First-principles data

Crystal, Symmetry, System, Method, Result, lab value
monoclinic Y2Ag2Cd3 intermetallic, "C2/m, #12", at the lattice parameters of Y2Ag2Al3, r2SCAN+rVV10, D(E) averaged from about 0.2 eV below to about 0.2 eV above EF 0.646 states/eV per atom, -
L21 GaFe2Ti, -, -, MACE-MPA-0 (machine-learned potential), atomic volume 12 Å^3/atom, volume 12.54 Å³/atom (diffraction)